DFT results

| Formula | Symmetry | Case | Method | Remark | Result | measured |
|---|---|---|---|---|---|---|
| SnGe | F-43m | -3% biaxial strain parallel to (001) | revPBE | - | density of states within about 0.2 eV of the Fermi energy 0.027 states/eV per atom | - |
| HfPtSi | F-43m | - | vdW-DF-cx | - | elastic tensor component C44 85.47 GPa; VRH Poisson's ratio 0.329; polycrystalline longitudinal sound velocity 4.801 km s⁻¹; aggregate shear-wave velocity VS 2.425 km s⁻¹; Debye temperature (elastic) 305.6 K | - |
| CaPd2P2 | I4/mmm | - | GGA-PBEsol | - | density of states within about 0.2 eV of the Fermi energy 0.361 states/eV per atom; arithmetic mean of the Voigt and Reuss shear moduli 52.55 GPa; E_VRH 138.6 GPa; elastic tensor component C11 198.9 GPa; elastic tensor component C12 64.27 GPa; elastic tensor component C13 104.2 GPa | - |
| rock-salt ScN | Fm-3m | +0.75% biaxial strain in the (001) plane | SevenNet-l3i5 (machine-learned potential) | - | energy difference ΔE with respect to the unstrained lattice 1.638 meV/atom; average in-plane stress (tensile positive) 2.985 GPa | - |
| K2NiF4-type Ba2SnO4 | - | pressurized to 4.5 GPa | r²SCAN | - | hole effective mass (harmonic mean over directions) 1.572 m0 | - |
| antiperovskite Ti3InC | Pm-3m | - | PBEsol+SOC | - | formation energy from the elements -0.63 eV/atom | - |
| delta-Al3Ni2 | - | pressurized to 4 GPa | LDA | - | density of states within about 0.2 eV of the Fermi energy 0.247 states/eV per atom | - |
| rocksalt CaS | - | uniaxially strained by +2.4% along [001] | GGA-PBEsol | doubtful | CBM effective mass 0.41 m0 | - |
| rocksalt SnTe | Fm-3m | - | GGA-PBEsol | - | calculated density 6.573 g/cm³; average nearest-neighbor distance 3.145 Å; unit-cell parameter a 6.290 Å; average nearest-neighbor distance at the 6-coordinate Sn site 3.145 Å | density 6.48 g/cm³, a = 6.28 Å (cubic) |
| TaSi3C4 | P3m1 | - | GFN1-xTB (tight binding) | - | wavenumber of the lowest-lying optical phonon at the Brillouin zone centre (negative if imaginary) 79.55 1/cm | - |
| CaRh2P2 | I4/mmm | - | GGA-PBEsol | - | bulk modulus B0 151 GPa | - |
| Rb | Im-3m | +0.8% biaxial strain in the (001) plane | GGA-PBEsol | doubtful: the k-mesh, or the interpolation on it, may be too coarse | resistivity ρ at 300 K 13.9 μΩ-cm | unstrained Rb (bcc, Im-3m): resistivity 12.5 μΩ cm (293 K) |
| CaCP2 | R-3m | - | r²SCAN | - | CBM effective mass 0.77 m0 | - |
| Li | Im-3m | - | GGA-PBE | - | density of states within about 0.2 eV of the Fermi energy 0.479 states/eV per atom; average electron speed at the Fermi level 8.398 10⁵ m/s; direction-averaged Drude plasma frequency 6.724 eV; ρ0λ averaged over transport directions 9.413 10⁻¹⁶ Ω m² | plasma energy 6.4 eV (by fitting optical data) |
| Mg3Sb2 | P-3m1 | - | r²SCAN | without LO-TO splitting | highest Γ-point phonon frequency 251 1/cm | - |
| Ta2VNbC2 | P3m1 | - | GGA-PBEsol | - | elastic tensor component C33 467.9 GPa; elastic tensor component C44 94.54 GPa; direction-averaged Drude plasma frequency 2.497 eV; in-plane Drude plasma frequency 2.484 eV; c-axis unscreened plasma energy 2.523 eV; ρ0λ averaged over transport directions 31.35 10⁻¹⁶ Ω m² | - |
| zincblende ZnS | F-43m | uniaxially strained by +1.5% along [111] | Stillinger-Weber (force field) | - | mean atomic volume 19.8 Å^3/atom | unstrained ZnS (F-43m): volume 20.51 Å³/atom (diffraction) |
| rocksalt SrO | Fm-3m | +2.25% biaxial strain parallel to (001) | HSE06@PBE | - | computed electronic band gap 4.87 eV | unstrained SrO (rocksalt, Fm-3m): band gap 6.1 eV (powder, O K-edge XES and XAS) |
| NbMo | Pm-3m | (1+1) SL | GGA-PBEsol | - | density of states within about 0.4 eV of the Fermi energy 0.645 states/eV per atom; arithmetic mean of the Voigt and Reuss shear moduli 85.68 GPa; E_VRH 228.9 GPa; direction-averaged Drude plasma frequency 8.547 eV; ρ0λ averaged over transport directions 6.155 10⁻¹⁶ Ω m²; VRH Poisson's ratio 0.336 | - |
| LaCl3 | Fm-3m | - | GGA-PBEsol | - | formation energy from the elements -2.18 eV/atom | LaCl3 (P63/m): formation enthalpy -1071.4 kJ/mol (298 K) |
| L11 PtCu | - | - | LDA | - | mean atomic volume 13.1 Å^3/atom | - |
| w-AlN | - | uniaxially strained by -3% along [1-100] | r²SCAN+D3(BJ) | - | computed electronic band gap 5.07 eV | unstrained AlN (2H, P63mc): band gap 6.2 eV (direct) |
| LiGa2 | Fm-3m | - | PW91 | - | mean atomic volume 18.4 Å^3/atom | - |
| fcc Ca | Fm-3m | - | GGA-PBEsol | - | unit-cell parameter a 5.454 Å; calculated density 1.641 g/cm³; average nearest-neighbor distance 3.857 Å; smallest first-neighbour distance of calcium 3.857 Å; maximum first-shell Ca–neighbour separation r_max 3.857 Å | a = 5.588 Å (ccp, 298 K, average of several determinations), density 1.55 g/cm³ (fc cubic, 293 K) |